CrMoC₂ [P4/mmm] was studied in PET-OMat-S (machine-learned potential), where its bulk modulus B equals 247 GPa. Hf₂Pb₃C₃Sn₂ [R3m] (under 4 GPa pressure) was studied in PET-OMAD-S (machine-learned potential), where its cell volume per atom equals 19.9 Å³/atom. InGaNAs [Pm] was studied in DFT (PBEsol), where its cell volume per atom equals 19.1 Å³/atom. SnPtS₄ [P3m1] (+1.6% biaxial (0001) strain at constant perpendicular cell length) was studied in PBE+D3(BJ) (remark: without LO-TO splitting), where its highest-frequency Γ mode without LO–TO splitting equals 340 cm^-1. FeCo2NiB2 [Cm] (-2% biaxial strain in the (010) plane) was studied in DFT (PBEsol) (remark: doubtful), where its magnetic moment per atom equals 0.57 μB/atom. KBiTi₂O₆ [C2/m] (at the lattice parameters of KBiZr₂O₆) was studied in PBEsol+U, where its me* equals 1.70 m_0. Within SCAN, ordered MoGe₀.₇₅Sn₀.₂₅ [R3m] (remark: doubtful: it includes the strain energy of another functional's geometry) is found to have a formation energy per atom of 0.35 eV atom⁻¹. Within DFT (PBEsol), hcp Pd [P63/mmc] is found to have a cell volume per atom of 14.7 Å³/atom. Measurements on Pd (Fm-3m) find a volume of 14.71 Å³/atom (diffraction).